First-principles data

[PET-MAD-S 1.6 (machine-learned potential)] Sr4ZnIn [No. 123]: ΔHf = -0.25 eV/atom
[DFT (LDA)] lithium monosilicide [No. 156]: ΔHf = -0.12 eV/atom; vs experiment: LiSi (I41/a): formation enthalpy -37 kJ/mol (at 298 K, from hydrogen sorption equilibria)
[SOGGA] Ag2HgGeS2Te2 [No. 42]: ΔHf = -0.09 eV/atom
[DFT-HSE06] B2 IrAl: ΔHf = -1.17 eV/atom; vs experiment: formation enthalpy -185 kJ/mol, or -0.961 eV per atom (give or take 0.018, by direct synthesis calorimetry)